First-principles data

* orpiment (arsenic trisulfide): rVV10 volume 24.0 Å3/atom [measured: volume 23.38 Å³/atom (diffraction)]
* CaBi₂ZrO₆ (space group R3̄): MACE-MPA-0 (machine-learned potential) (remark: without LO-TO splitting) highest Γ-point phonon frequency 620 cm-1
* Ti₂Ag (space group I4/mmm): AM05 volume 16.6 Å3/atom
* ordered Ba₀.₂₅Sr₀.₇₅Mg (space group Im3̄m): DFT-PBEsol density of states within about 0.4 eV of the Fermi energy 0.895 states/eV per atom, G_Hill 11.24 GPa, Young's modulus (Voigt–Reuss–Hill average) 28.41 GPa, highest Γ-point phonon frequency of the simulation cell 170.2 cm-1, BaMg–SrMg mixing energy (Pmma endmembers as reference) 4.439 meV atom⁻¹, Poisson's ratio (Hill) 0.265
* ordered Mg₀.₅Hg₀.₅S (space group P3m1): GW (G0W0@r2SCAN) theoretical smallest valence-to-conduction band gap at the same k-point 1.820 eV
* CsLiMnTe₂ (space group I4̄m2): PBEsol+U (remark: not the ground state) total magnetic moment per atom 1.00 Bohr magnetons per atom
* Mg₂ScAg (space group P4mm): r2SCAN+SOC density of states within about 0.2 eV of the Fermi energy 0.502 states/eV per atom, average band velocity magnitude at EF 5.314 10⁵ m/s
* BeHg₂Te₃ (space group P3m1): HISS+SOC theoretical bandgap 0.64 eV
* NaGeCl3 (space group R3c): DFT-r2SCAN theoretical smallest valence-to-conduction band gap at the same k-point 4.208 eV
* Mo₂PtB₂ (space group Immm): DFT-PBEsol ΔHf -0.41 eV/atom
* La₂Ag₃Si (space group Pmm2): SevenNet-l3i5 (machine-learned potential) compression modulus 64 GPa
* IrPb (space group Cmcm): rev-vdW-DF2 volume 22.1 Å3/atom [measured: IrPb (P63/mmc): volume 19.21 Å³/atom (diffraction)]
* D022 vanadium trialuminide (space group I4/mmm), +1.6% [100] uniaxial strain: DFT-HSE06 theoretical bandgap 0.00 eV
* ordered Ge₀.₃₇₅Si₀.₆₂₅ (space group I4̄2m): AFQMC crystal binding energy relative to isolated atoms 4.454 eV/atom
* NaLi₂AcP₂ (space group P3̄m1), (0001)-plane biaxial strain: -1.5%: DFT-r2SCAN volume 19.9 Å3/atom
* Ca₂OsO₆ (space group P3̄): DFT-r2SCAN (remark: without LO-TO splitting) highest Γ-point phonon frequency 820 cm-1
* cobalt monoboride (space group P6̄m2): DFT (LDA) (remark: without LO-TO splitting) highest Γ-point phonon frequency 600 cm-1
* Cu₂Al (space group P2₁/m): DFT-HSE06 lowest zone-centre optic mode frequency (negative when imaginary) 53.43 cm-1
* KGeAs (space group P6₃mc): DFT-PBEsol elastic stiffness constant C13 18.64 GPa, elastic stiffness constant C33 54.66 GPa, elastic stiffness constant C44 20.49 GPa, Poisson's ratio (Hill) 0.236, longitudinal wave velocity of the polycrystalline aggregate 4.070 km s⁻¹, transverse wave speed cT in a polycrystalline solid 2.392 km s⁻¹
* Ge3S5Se (space group Cm): r2SCAN+rVV10 (remark: doubtful: it includes the strain energy of another functional's geometry) ΔHf -0.31 eV/atom
* Sr₂In₂O₅ (space group I4̄2m), fixed Ba₂In₂O₅ cell: evGW0@r2SCAN theoretical bandgap 2.99 eV
* ilmenite-type lithium niobate (space group R3̄), (112̄0)-plane biaxial strain: -2%: M06-SX theoretical bandgap 6.10 eV [measured: unstrained LiNbO3 (R3c): band gap 4.09 eV (UV absorption edge)]
* Ta₅Cu (space group Cmmm): PET-OMat-S (machine-learned potential) (remark: without LO-TO splitting) highest Γ-point phonon frequency 174 cm-1
* Sc₂InAl₃N₆ (space group P3̄m1): PET-OMAD-S+D3(BJ) (machine-learned potential) elastic stiffness constant C44 139.0 GPa, Poisson's ratio (Hill) 0.224, longitudinal wave velocity of the polycrystalline aggregate 9.117 km s⁻¹, transverse wave speed cT in a polycrystalline solid 5.435 km s⁻¹, Debye temperature from elastic wave velocities 839.4 K
* zinc sulfide (space group P6₃mc), at p = 10 GPa: DFT-r2SCAN a-axis length 3.682 angstrom, length of lattice vector c 42.14 angstrom, ρ 4.578 g/cm3, mean nearest-neighbor separation 2.255 angstrom [measured: ZnS (phase not stated) at ambient pressure: density 4.102 g/cm³]
* ordered SrS₀.₂Se₀.₈ (space group I4/mmm), at p = 1 GPa: DFT-HSE06 theoretical bandgap 3.08 eV
* Re₃S₂SeTe₃ (space group Cm), at p = 6 GPa: r2SCAN+D3(BJ) a-axis length 12.71 angstrom, b-axis length 3.201 angstrom, length of lattice vector c 10.11 angstrom, ρ 10.18 g/cm3, mean nearest-neighbor separation 2.453 angstrom, Re-site bond length averaged over the 6 nearest neighbours 2.556 angstrom
* Pt₆Zn₂N (space group Fm3̄m): PET-OMat-S (machine-learned potential) longitudinal wave velocity of the polycrystalline aggregate 3.906 km s⁻¹, transverse wave speed cT in a polycrystalline solid 1.503 km s⁻¹, Debye temperature from elastic wave velocities 207.2 K
* Au4SrAs2 (space group R-3m): DFT-PBEsol (remark: without LO-TO splitting) highest Γ-point phonon frequency 149 cm-1
* VPt₂Al (space group Fm3̄m): SevenNet-0 (machine-learned potential) volume 15.0 Å3/atom
* Ba₂SrIn₂As₂P₂ (space group Cm): DFT-HSE06 highest Γ-point phonon frequency of the simulation cell 300.3 cm-1, Ba₂SrIn₂As₄–Ba₂SrIn₂P₄ mixing energy (C2/m endmembers as reference) 3.853 meV atom⁻¹
* SrCu₂O₃ (space group Pmmn): PBEsol+DMFT theoretical bandgap 1.17 eV